We ran HISS on MgRhZn [Pm] and found that its average volume per atom is 14.8 A^3/atom. When Ga4N3As [No. 156] ((10-10) biaxial strain, ε = +3%) is calculated with r2SCAN, the average volume per atom is 14.3 A^3/atom. We ran HSEsol on Ta4CuNi2 [No. 65] and found that its average volume per atom is 14.4 A^3/atom. We ran SOGGA on SrMn2Bi2 [No. 139] (pressurized to 0.5 GPa) and found that its average volume per atom is 25.3 A^3/atom. When Sc2RuNi [No. 123] (pressurized to 5 GPa) is calculated with AM05, the average volume per atom is 15.1 A^3/atom. We ran HSE06 on Cs2CoCl4F2 [No. 139] (remark: doubtful: the cell isn't fully relaxed) and found that its average volume per atom is 27.9 A^3/atom. We ran PBEsol on TaTi3Si4 [No. 25] and found that its average volume per atom is 14.8 A^3/atom. We ran HSE06 on Sc4Se3STe2 [No. 5] ((010) biaxial strain, ε = +1%) and found that its average volume per atom is 26.8 A^3/atom. We ran r2SCAN on HfZrO4 [Cmmm] and found that its average volume per atom is 12.6 A^3/atom. We ran r2SCAN on La3GaO6 [Cmc21] (at 12 GPa) and found that its average volume per atom is 14.6 A^3/atom. We ran SevenNet-l3i5 (machine-learned potential) on InGaPAs [P3m1] and found that its average volume per atom is 25.2 A^3/atom. When 10H-ZnS [P63mc] (+0.75% biaxial strain in the (11-20) plane) is calculated with MACE-MPA-0 (machine-learned potential), the average volume per atom is 20.4 A^3/atom. When unstrained ZnS (10-layer polytype, P63mc) is measured, the volume is 19.76 Å³/atom (diffraction). We ran PBEsol on SnGe [No. 36] and found that its average volume per atom is 27.1 A^3/atom. We ran r2SCAN+D3(BJ) on NbS2Cl2 [C2/m] and found that its average volume per atom is 21.6 A^3/atom. Experimentally, NbS2Cl2 (C2/m) has a volume of 21.90 Å³/atom (diffraction). When CaScNi2Ga2 [No. 164] is calculated with N12, the average volume per atom is 17.4 A^3/atom. We ran HSE06 on HfAu2Mg [No. 123] and found that its average volume per atom is 18.6 A^3/atom.